Compound, Space group, System, Functional, Remark, Result, experiment
trigonal tellurium, -, -, PET-OMat-S (machine-learned potential), doubtful: it relaxed to a cell whose proportions differ from the given one's by over 8%, V/N 35.2 Å^3/atom, volume = 33.77 Å³/atom (diffraction)
IrCS4, "P21/c, monoclinic", -, DFT (PBEsol), -, minimum interatomic distance 1.569 angstrom, -
Ge3Si3N8, C2, "Nb substituting for Ge (site 1 of 2), 1 in 6", PBEsol0, -, theoretical widest band gap in the vicinity of the Fermi level 2.149 eV; theoretical E_LUMO − E_HOMO 2.147 eV; net spin magnetic moment per cell 1 Bohr magnetons; largest single-site spin moment (m_max) 0.710 Bohr magnetons, -
Mo4Te3S5, P1, "neutral Te-on-S antisite (site 5 of 5), 24-atom cell", HSE06@PBE, -, theoretical widest band gap in the vicinity of the Fermi level 1.145 eV; theoretical E_LUMO − E_HOMO 1.145 eV, -